DFT results

Cr2 La2 Pb7 Y1 in Cmmm by GGA-PBE => largest local magnetic moment (spin contribution) 3.420 Bohr magnetons
As1 Co5 Sb1 in Fd3̄m by GGA-PBE => largest local magnetic moment (spin contribution) 1.280 Bohr magnetons
F1 Mn7 Na1 O7 in P3m1 by GGA-PBE (remark: not the ground state) => largest local magnetic moment (spin contribution) 4.007 Bohr magnetons
ZrCoAl in Amm2 by GGA-PBE => largest local magnetic moment (spin contribution) 0.000 Bohr magnetons
rocksalt VO in Fm3̄m, at the lattice parameters of VN by HSE06 => largest local magnetic moment (spin contribution) 2.082 Bohr magnetons
Ca1 F7 Na2 Ni1 in Ima2 by r²SCAN => largest local magnetic moment (spin contribution) 0.920 Bohr magnetons
Ni3 O6 S1 in R3, biaxial ε_∥ = -0.75%, (0001) plane by LDA+U (remark: not the ground state) => largest local magnetic moment (spin contribution) 1.694 Bohr magnetons
rhombohedral BiFeO₃, biaxial ε_∥ = +1%, (0001) plane by MS2 => largest local magnetic moment (spin contribution) 2.118 Bohr magnetons [expt.: unstrained BiFeO3 (R3c): ordered moment 3.75 μB (for Fe)]
Ba2 Eu1 Ge2 in P4₃2₁2 by PBE+U => largest local magnetic moment (spin contribution) 6.770 Bohr magnetons
Fe3 In1 O6 in R3, biaxial ε_∥ = +1%, (0001) plane by GGA-PBEsol => largest local magnetic moment (spin contribution) 3.766 Bohr magnetons, strain energy per atom 1.918 meV per atom, mean in-plane stress σ_∥ (positive = tensile) 3.306 GPa
MnCr2O4 in F-43m, +2% biaxial strain in the (001) plane, other dimensions held by PBEsol+U => largest local magnetic moment (spin contribution) 4.589 Bohr magnetons
VOCl in Pmmn, +1.5% biaxial strain in the (001) plane by r²SCAN+rVV10 => largest local magnetic moment (spin contribution) 1.535 Bohr magnetons, strain energy per atom 4.451 meV per atom, mean in-plane stress σ_∥ (positive = tensile) 2.891 GPa [expt.: unstrained VOCl (orthorhombic, Pmmn): ordered moment 1.48 μB (for V, 4 K)]
Co1 La2 O6 Sn1 in Fm3̄m, pressurized to 5 GPa by HSE06 => largest local magnetic moment (spin contribution) 0.850 Bohr magnetons
FeZrVO6 in C2/m by PBE+U => largest local magnetic moment (spin contribution) 4.280 Bohr magnetons
Fe1 O4 V1 in Cmcm, under +1.5% shear between [001] and [010] by RPBE (remark: not the ground state) => largest local magnetic moment (spin contribution) 3.985 Bohr magnetons [expt.: unstrained Fe1 O4 V1 (P-1): ordered moment 4.51 μB (for Fe, the largest of three sites, along the ellipse's major axis, at 2 K, by neutron diffraction)]
Mg1 Mn1 Te2 in P4̄m2 by AM05+U => largest local magnetic moment (spin contribution) 4.578 Bohr magnetons
Cr1 Cu1 S2 in R3m, (0001) plane strained biaxially by +3%, remaining dimensions unchanged by GGA-PBEsol => largest local magnetic moment (spin contribution) 2.684 Bohr magnetons, strain energy per atom 16.83 meV per atom [expt.: unstrained Cr1 Cu1 S2 (R3m): ordered moment 2.37 μB (for Cr, by neutron diffraction)]
La1 O6 Ru1 Sr2 in R3̄ by GGA-PBEsol => largest local magnetic moment (spin contribution) 1.980 Bohr magnetons
Ag1 Cr1 S2 in C2/m, biaxial ε_∥ = +1.2%, (001) plane by GGA-PBEsol => largest local magnetic moment (spin contribution) 2.602 Bohr magnetons, strain energy per atom 2.545 meV per atom, mean in-plane stress σ_∥ (positive = tensile) 1.977 GPa [expt.: Ag1 Cr1 S2 (R3m): ordered moment 2.66 μB (for Cr, at 1.5 K, by neutron diffraction, on a powder)]
Mn2 O4 S1 in Pnma by r²SCAN => largest local magnetic moment (spin contribution) 4.530 Bohr magnetons
Ba2 Hf1 Mn1 O6 in P4/mmm by PBE+U => largest local magnetic moment (spin contribution) 3.560 Bohr magnetons
B6 Co21 Sb2 in Fm3̄m by GGA-PBE => largest local magnetic moment (spin contribution) 1.740 Bohr magnetons
Cs2 Na2 O4 V1 in C2/m by PBE+U => largest local magnetic moment (spin contribution) 0.960 Bohr magnetons
Cs2 F4 Mn1 in I4/mmm, pressurized to 2 GPa by LDA => largest local magnetic moment (spin contribution) 4.562 Bohr magnetons
Gd2O3 in P-3m1, on the lattice of La2O3 by GGA-PBE => largest local magnetic moment (spin contribution) 6.821 Bohr magnetons
N1 Pr1 in Fm3̄m by HSE06 => largest local magnetic moment (spin contribution) 1.887 Bohr magnetons
rutile-type NiF₂, (001) plane strained biaxially by +2.4%, remaining dimensions unchanged by PBE+U => largest local magnetic moment (spin contribution) 1.872 Bohr magnetons, strain energy per atom 7.242 meV per atom, mean in-plane stress σ_∥ (positive = tensile) 4.657 GPa [expt.: unstrained NiF2 (tetragonal, P42/mnm): ordered moment 2 μB (for Ni, 23 K)]
Al1 Mn4 O8 Zn1 in F4̄3m by r²SCAN => largest local magnetic moment (spin contribution) 4.040 Bohr magnetons
Be1 Co2 O3 in Imm2, biaxial ε_∥ = -3%, (001) plane by GGA-PBE => largest local magnetic moment (spin contribution) 2.205 Bohr magnetons, strain energy per atom 7.927 meV per atom
Ca3Mg3Gd2 in R-3m, +2.4% biaxial strain in the (0001) plane by GGA-PBEsol => largest local magnetic moment (spin contribution) 6.925 Bohr magnetons, strain energy per atom 7.266 meV per atom, mean in-plane stress σ_∥ (positive = tensile) 1.618 GPa
Li2 Mg1 Mn3 O8 in R3̄m by HSE06 => largest local magnetic moment (spin contribution) 2.692 Bohr magnetons [expt.: Li2 Mg1 Mn3 O8 (cation-ordered cubic spinel, P4332): ordered moment 3 μB (powder, for Mn, 1.8 K, SQUID magnetisation isotherm up to 7 T)]
Cl3 Cs1 Ni1 in P6₃/mmc, +2.4% [0001] uniaxial strain, lateral dimensions fixed by GGA-PBEsol => largest local magnetic moment (spin contribution) 1.448 Bohr magnetons, strain energy per atom 2.364 meV per atom, uniaxial normal stress (compression negative) 1.287 GPa [expt.: unstrained Cl3 Cs1 Ni1 (hexagonal, P63/mmc): ordered moment 1 μB (for Ni, 1.6 K)]